DFT results

sphalerite (zinc(II) sulfide), at a pressure of 3 GPa
functional: DFT-PBEsol
remark: without LO-TO splitting
highest zone-center phonon frequency: 297 cm-1
observed: ZnS (F-43m) at ambient pressure: highest zone-centre phonon = 278 cm⁻¹ (at 16 K, by Raman scattering)

RuTaVW in F4̄3m
functional: MACE-MPA-0 (machine-learned potential)
bulk modulus: 291 GPa

boron monophosphide in P6₃/mmc
functional: GFN1-xTB (tight binding)
remark: doubtful: it relaxed to a cell whose proportions differ from the given one's by over 8%
density of states within about 0.2 eV of the Fermi level: 0.455 states/eV per atom
mean Fermi velocity: 8.796 10⁵ m/s
energy relative to the wurtzite structure: 1063 meV/atom

NiAs-type nickel monotelluride
functional: RPBE
volume: 19.1 Å³/atom
observed: volume = 18.15 Å³/atom (diffraction)

MoVC2 in P-3m1
functional: PET-OMAD-S (machine-learned potential)
elastic constant C44: 233.8 GPa
Poisson's ratio (Hill average): 0.223
longitudinal speed of sound in a polycrystal: 9.069 km/s
transverse speed of sound in a polycrystal: 5.418 km/s
elastic Debye temperature: 839.8 K

rock-salt yttrium monosulphide
functional: DFT-PBEsol
remark: without LO-TO splitting
highest zone-center phonon frequency: 299 cm-1

B2 RuZr
functional: DFT-PBEsol
density of states within about 0.2 eV of the Fermi level: 0.298 states/eV per atom
mean Fermi velocity: 6.340 10⁵ m/s
Drude plasma energy (mean over directions): 4.961 eV
resistivity times mean free path, ρλ (mean over directions): 15.72 10⁻¹⁶ Ω m²

zinc-blende beryllium selenide in F4̄3m, uniaxial strain ∥ [110]: -1.2%
functional: DFT-PBEsol
density: 4.361 g/cm³
mean distance to the nearest neighbour: 2.211 Å
shortest distance from Se to its first shell of neighbours: 2.211 Å
longest distance from Se to its first shell of neighbours: 2.220 Å
mean transverse strain: 0.255 %
observed: unstrained BeSe (sphalerite, F-43m): density = 4.315 g/cm³